| compound | space group | system | expt. | method | remark | volume [Å³ per atom] |
|---|---|---|---|---|---|---|
| C3H2F6O4S2 | P21 | at 4 GPa | C3H2F6O4S2 (P21) at ambient pressure: volume 13.13 Å³/atom (294 K, diffraction) | MACE-MPA-0+D3(BJ) (machine-learned potential) | doubtful: it relaxed to a cell whose proportions differ from the given one's by over 8% | 10.9 |